NiSiTeO₆ (P312, No. 149) | HSE | site magnetic moment (max.) 1.77 μ_B | magnetic polarization J 0.00 T | energy of the lowest non-ferromagnetic order relative to the ferromagnetic state -5 meV per magnetic atom
HgTe (P4₂/mnm, No. 136) | r2SCAN+rVV10 | V/N 36.7 Å3/atom [experiment: HgTe (F-43m): volume 33.85 Å³/atom (diffraction)]
Au₁₈Al₁₇TaS₃₆ (P3̄m1, No. 164) | B3LYP | formation energy -0.91 eV/atom
Rb₂PtTeO₅ (Cmcm, No. 63) | r²SCAN | G-modulus 32 GPa | tensile modulus 84 GPa
Sr₃Ga₂O₆ (I4/mmm, No. 139) | HSE | calculated smallest direct band-gap energy Eg,dir 3.59 eV | density 5.54 g/cc | energy relative to competing phases 40 meV per atom
InNHF (P2₁, No. 4), (100) facet | r2SCAN+rVV10 | ionization potential (semilocal DFT) 6.93 eV | CBM depth below vacuum (semi-local functional) 5.09 eV
ScMo₃ (Fm3̄m, No. 225), (311) facet | r²SCAN | γ_surf 2.12 J/m²
V₃RuPd₄ (Pmmm, No. 47) | r²SCAN | formation energy -0.25 eV/atom
CuAl₂Si₄O₁₂ (P1̄, No. 2) | r2SCAN+U+rVV10 | V/N 11.1 Å3/atom
Li₂Ni₃₁O₃₂ (R3̄m, No. 166) | r2SCAN+U | net magnetic moment μ 0.03 μB/atom
Li₂ZnF₄ (R3̄, No. 148) | HSE | calculated smallest direct band-gap energy Eg,dir 7.70 eV
Li₂WO₄ (Pnma, No. 62) | r²SCAN | V/N 11.8 Å3/atom [experiment: Li2WO4 (C2/c): volume 10.36 Å³/atom (diffraction)]
Pt₄Cu₅Zn (P4/m, No. 83) | r²SCAN | net magnetic moment μ 0.00 μB/atom
MgHgGe2P4 (I-4) | r2SCAN+rVV10 | density 4.67 g/cc | energy relative to competing phases 48 meV per atom | cohesive energy of the solid 3.31 eV/atom
Ta₂W₃Zn (P4/nmm, No. 129), (001) facet | r²SCAN | E_vac − EF 4.36 eV
L12 YPd₃ (Pm3̄m, No. 221), (111) facet | the study of adsorption in HSE06 (starting from r2SCAN's structures) | HSE06-calculated oxygen adsorption energy ΔE_O 0.74 eV
Ni₅Be₄Si₂ (Immm, No. 71), (011) facet, spin-restricted | r²SCAN | E_vac − EF 4.60 eV
Ba₃Ir₂O₉ (P3̄m1, No. 164) | HSE | net magnetic moment μ 0.00 μB/atom
Mg₇Be₁₅In₂Te₂₄ (P1, No. 1) | HSEsol | formation energy -0.55 eV/atom
Hf₅Zr₄N₁₀ (P6₃/mmc, No. 194) | r²SCAN | density 10.20 g/cc | cohesive energy of the solid 7.19 eV/atom | density of states at the Fermi energy 0.202 per eV per atom
Pr₆Dy₉H₄O₁₅F₁₁ (Amm2, No. 38) | r²SCAN | V/N 12.6 Å3/atom
Hf₃BN (R3̄m, No. 166) | r²SCAN | formation energy -1.13 eV/atom
Ta₅Cr₂C₅ (I4/mmm, No. 139) | r²SCAN | density 12.85 g/cc | energy relative to competing phases 21 meV per atom | cohesive energy of the solid 7.62 eV/atom | density of states at the Fermi energy 0.35 per eV per atom
Bi₆Zn₂Te₄Se₂S₅ (P3̄m1, No. 164), start: r²SCAN | G0W0@r2SCAN | G0W0-corrected r2SCAN minimum direct band gap 1.17 eV | Eg,dir − Eg (G0W0 on r2SCAN) 0.00 eV